Calculated properties

Q: What does HSE06 hybrid DFT give for MgBeSn₂P₂As₂ (space group P1) (+3% biaxial strain in the (001) plane)?
A: The volume is 24.1 Å^3/atom.

Task: estimate the MS-PBEl result for SrLaZnIn (space group F4̄3m).
Answer: volume 30.4 Å^3/atom

Q: What does HSE06 hybrid DFT give for Fe6Pt4NiPd (space group I4/mmm)?
A: The volume is 13.8 Å^3/atom.

Q: What does PET-OMAD-S+D3(BJ) (machine-learned potential) give for Ba2AlTaO6 (space group Fm-3m) (+1.5% uniaxial strain along [001])?
A: The volume is 12.4 Å^3/atom.

Task: estimate the DFT (PBEsol) result for Ca₂AgAu (space group Amm2).
Answer: volume 25.0 Å^3/atom

When unstrained ScCuO2 (R-3m) is measured, the volume is 12.75 Å³/atom (diffraction).
Task: estimate the r2SCAN meta-GGA result for delafossite ScCuO2 (space group R-3m) (-1.2% uniaxial strain along [0001]).
Answer: volume 12.8 Å^3/atom

Experiment gives CaTe (Fm-3m) a volume of 31.93 Å³/atom (diffraction).
Task: estimate the PET-OMat-S (machine-learned potential) result for CaTe (space group F4̄3m).
Answer: volume 45.0 Å^3/atom

Q: What does HISS give for Re2S2TeSe (space group Imm2)?
A: The volume is 19.8 Å^3/atom.